DFT results

Q: What does GGA-PBE give for MnP-type rhodium germanide?
A: The lattice constant a is 5.715 Å, the lattice constant b is 3.354 Å, the lattice constant c is 6.487 Å, the density is 9.377 g/cm³, the mean distance to the nearest neighbour is 2.494 Å and the shortest distance between two atoms is 2.494 Å.
In experiments on RhGe (Pnma), a = 5.7, b = 3.25, c = 6.48 Å (diffraction, on the paper's own axes) and the density is 9.7 g/cm³ (calculated from X-ray cell).

Task: estimate the GGA-PBE result for intermetallic PdFe(11-20) (space group No. 166) (thickness t = 5.4 Å).
Answer: net magnetic moment 1.66 μB per atom

Q: What does r²SCAN give for ordered Cd0.5Zn0.5Se0.5Te0.5(11-20) (space group No. 160) (thickness t = 4.3 Å)?
A: The electron affinity is 3.32 eV.

Task: estimate the LDA result for Cd4Zn2SeSTe4 (space group No. 5).
Answer: formation energy -0.44 eV per atom

Task: estimate the r2SCAN+rVV10 result for a sheet of Cu2WP2Cl2 (remark: doubtful).
Answer: electron affinity 3.69 eV

Q: What does PET-MAD-S 1.6 (machine-learned potential) give for In3PSb2 (space group No. 156)?
A: The formation energy is -0.23 eV per atom.

Task: estimate the GGA-PBEsol result for a neutral Cu interstitial in Si2GeO6 (space group C2) (54-atom cell, from the pure elements) (remark: doubtful: it includes the strain energy of another functional's geometry).
Answer: formation energy 3.94 eV

Q: What does PBE+D4 give for the (11-20) surface plane of calcium cadmium fluoride CaCdF4 (space group No. 166) (thickness t = 3.8 Å)?
A: The ionization potential is 7.49 eV.

Task: estimate the r2SCANh result for the (11-20) surface plane of lanthanum yttrium oxide La3YO6 (space group No. 156) (thickness t = 5.8 Å).
Answer: ionization potential 4.34 eV

Q: What does AM05 give for a neutral Mo vacancy defect in a sheet of MoS2 (molybdenum disulphide) (36-atom simulation cell)?
A: The electron affinity is 5.41 eV.

Q: What does GGA-PBE give for a neutral Hf vacancy defect in hafnium niobium chromium nitride HfNbCrN3 (space group No. 156) (24-atom supercell, referenced to the pure elements) (remark: doubtful: the cells may differ in a second way, such as a distortion that only some of them made, so their differences needn't come from the stated change)?
A: The formation energy is 1.63 eV.

Q: What does optB88-vdW give for AgP2BiSe6 (space group P21)?
A: The hole mass (harmonic mean over directions) is 2.413 m_e.

Q: What does vdW-DF-cx give for the (010) surface of Mg2Be4P3N (space group Cm) (5.3 Å film) (remark: doubtful: it includes the strain energy of another functional's geometry)?
A: The surface energy is 1.20 J/m².

Q: What does HSE06@PBE give for an atomically thin sheet of orthorhombic germanium monosulfide (2 monolayers)?
A: The calculated band gap is 2.07 eV.
Experimentally, GeS (Pnma) has a band gap of 1.6 eV (nanostructure, 60 layers, absorption edge).

Q: What does GGA-PBEsol give for a neutral native Mn interstitial in lanthanum manganese silicide LaMnSi2 (space group No. 63) (32-atom simulation cell)?
A: The density of states within about 0.4 eV of the Fermi level is 0.599 states/eV per atom, the spin polarisation near the Fermi level is -22.04 %, the net spin moment of the cell is 13.45 μB and the largest spin moment on one atom is 1.709 μB.

Task: estimate the PBE+D4 result for an atomically thin sheet of InSbTe3 (space group No. 160) (3 monolayers) (remark: doubtful).
Answer: work function 4.47 eV

Task: estimate the GGA-PBE result for the (111) surface plane of Pd (palladium) (thickness t = 13.7 Å).
Answer: mean distance to the nearest neighbour 2.786 Å, distance between the film's outermost nuclei 11.40 Å and shortest distance between two atoms 2.784 Å

Q: What does GGA-PBE give for a (0001) film of ReFe3 (about 10 Å thick ({0001} on the underlying hexagonal axes), with Ir for the outermost Fe) (remark: doubtful)?
A: The work function is 5.31 eV.

Task: estimate the rSCAN result for a Sr substitutional in bcc potassium metal (1 of 32 replaced).
Answer: density of states within about 0.4 eV of the Fermi level 0.776 states/eV per atom

Task: estimate the GGA-PBE result for ordered AlAs0.5Sb0.5(11-20) (space group No. 156) (thickness t = 4.2 Å).
Answer: calculated smallest direct gap 1.786 eV

Task: estimate the GGA-PBEsol result for GeNiSi (space group No. 216).
Answer: formation energy -0.30 eV per atom

Task: estimate the GGA-PBE result for an atomically thin sheet of TaPtS3Te (remark: doubtful).
Answer: work function 5.07 eV

Task: estimate the GGA-PBE result for a neutral Ag-on-W antisite (site 2 of 2) in W3Ag (space group P2/m) (24-atom cell).
Answer: density of states within about 0.4 eV of the Fermi level 0.634 states/eV per atom

Q: What does GGA-PBEsol give for Li5NCl2(11-20) (space group No. 166) (thickness t = 3.6 Å)?
A: The surface energy is 0.39 J/m².

Task: estimate the GGA-PBEsol result for C substituting for N (site 6 of 8) in GeSi5N8 (space group Pm) (1 in 24).
Answer: net spin moment of the cell 1 μB and largest spin moment on one atom 0.363 μB

Task: estimate the AM05 result for the (001) surface plane of strontium manganese oxide Sr2MnO4 (space group No. 139) (thickness t = 12.5 Å) (remark: not the ground state).
Answer: largest spin moment on one atom 2.644 μB

Task: estimate the PBE+D3(BJ) result for 2H-silicon carbide(10-10) (21.4-Å-thick slab passivated with hydrogen).
Answer: electron affinity 2.46 eV

Task: estimate the GGA-PBEsol result for ordered In0.75Ga0.25Te(010) (space group No. 2) (thickness t = 13.9 Å).
Answer: work function 4.07 eV

Q: What does mBJ give for a neutral Li vacancy defect (site 2 of 2) in Föppl-structure lithium peroxide (32-atom simulation cell)?
A: The calculated widest gap near the Fermi level is 3.929 eV and the calculated gap between filled and empty levels is 0.000 eV.
Experimentally, undoped LiO (P63/mmc) has an optical gap of 3.0 eV (powder, 295 K, UV/Vis diffuse reflectance).

Q: What does PW91 give for MgO (magnesia)?
A: The calculated smallest direct gap is 4.567 eV.
Measurements on MgO (Fm-3m) find a band gap of 7.7 eV (direct, optical).

Q: What does GGA-PBE give for the (010) surface of WMoO4 (space group Cmmm) (3.5 Å film)?
A: The surface energy is 1.20 J/m².

Q: What does WC give for the (11-20) surface plane of rosiaite (lead metaantimonate) (thickness t = 5.4 Å)?
A: The ionization potential is 6.68 eV.